Simulation summary

When trigonal NbWSe₃Te [P3m1] ((0001) in-plane biaxial strain of +1%) is calculated with rev-vdW-DF2, the average volume per atom is 22.7 Å^3/atom.

When rock salt KBr [Fm3̄m] is calculated with r²SCAN+D4, the average volume per atom is 35.6 Å^3/atom. As measured, it has a volume of 35.94 Å³/atom (diffraction).

When alpha-quartz SiO₂ ((0001) in-plane biaxial strain of -0.5%) is calculated with PBE+D4, the average volume per atom is 12.5 Å^3/atom. In the lab, unstrained SiO2 (P3121) shows a volume of 12.58 Å³/atom (diffraction).

When Cd4SSe2Te [P4mm] is calculated with optB88-vdW, the average volume per atom is 25.1 Å^3/atom.

When tetragonal Rb₂Mg₂SbBi [P4mm] is calculated with PET-OMat-S (machine-learned potential), the average volume per atom is 36.0 Å^3/atom.

We ran rev-vdW-DF2 on rhombohedral GeSi₃C₆ [R3m] and found that its average volume per atom is 10.2 Å^3/atom.

We ran CHGNet 0.3.0 (machine-learned potential) on calcite-type CdCO₃ and found that its average volume per atom is 12.1 Å^3/atom. In experiments on it, the volume is 11.39 Å³/atom (diffraction).

We ran DFT (PBE) on rhombohedral cadmium zinc sulfide (Cd₃Zn₂S₅) [R3m] and found that its average volume per atom is 23.7 Å^3/atom.

When monoclinic manganese iodide (MnI₂) [C2/m] (uniaxially strained by +2.4% along [010]) is calculated with rev-vdW-DF2, the average volume per atom is 33.0 Å^3/atom.

We ran MACE-MPA-0 (machine-learned potential) on monoclinic Ti₅CN₄ [C2/m] ((001) in-plane biaxial strain of -3%) and found that its average volume per atom is 9.2 Å^3/atom.

We ran CHGNet 0.3.0 (machine-learned potential) on hexagonal iron thallium telluride (Fe₃TlTe₃) [P6₃/m] and found that its average volume per atom is 23.9 Å^3/atom. Experiment gives it a volume of 22.84 Å³/atom (diffraction).

When hexagonal tantalum titanium carbide (TaTiC₂) [P6₃mc] (under 5 GPa pressure) is calculated with DFT (PBEsol), the average volume per atom is 12.1 Å^3/atom.

When trigonal AgCuAl₂ intermetallic [P3̄m1] is calculated with AM05, the average volume per atom is 16.5 Å^3/atom.

When hexagonal TbSm₂Ni₁₂Zn₃ intermetallic [P6/mmm] is calculated with DFT (PBE), the average volume per atom is 14.3 Å^3/atom.

We ran DFT (PBE) on AuAg9InSn [P4mm] (+1% uniaxial strain along [001]) and found that its average volume per atom is 18.9 Å^3/atom.

We ran DFT (PBEsol) on perovskite-type LaRh₃B and found that its average volume per atom is 15.2 Å^3/atom. In the lab, it shows a volume of 15.27 Å³/atom (diffraction).

We ran DFT (PBE) on rhombohedral lithium tantalum niobium selenide (Li₂TaNbSe₆) [R3] and found that its average volume per atom is 22.3 Å^3/atom.

When monoclinic hafnium titanium oxide (HfTi₃O₈) [C2/m] is calculated with PET-MAD-S 1.6 (machine-learned potential), the average volume per atom is 10.9 Å^3/atom.

We ran PBEsol+D3 on Ca2ZnO2Cl2 [I4/mmm] (at 10 GPa) and found that its average volume per atom is 14.2 Å^3/atom.

We ran MACE-MPA-0 (machine-learned potential) on monoclinic YAlSi₂O₇ [C2/m] and found that its average volume per atom is 11.3 Å^3/atom.

We ran DFT (PBEsol) on orthorhombic zirconium titanium oxide (ZrTi₃O₈) [C222] ((100) in-plane biaxial strain of +2.4%) and found that its average volume per atom is 12.3 Å^3/atom.

When rhombohedral gallium aluminum oxide (Ga₃AlO₆) [R3] ((0001) in-plane biaxial strain of -0.8%) is calculated with r2SCAN meta-GGA, the average volume per atom is 9.2 Å^3/atom.

When Cu2SSe [P-6m2] is calculated with SevenNet-0 (machine-learned potential), the average volume per atom is 18.8 Å^3/atom.

When orthorhombic cobalt nickel silicide (Co₃NiSi₈) [Cmmm] (uniaxially strained by +2% along [010]) is calculated with r2SCAN meta-GGA, the average volume per atom is 12.6 Å^3/atom.